Simulation summary

crystal	symmetry	experiment	functional	V/N [Å3/atom]
hexagonal Nb3Te4	P6_3/m	volume = 25.69 Å³/atom (diffraction)	PBE	26.4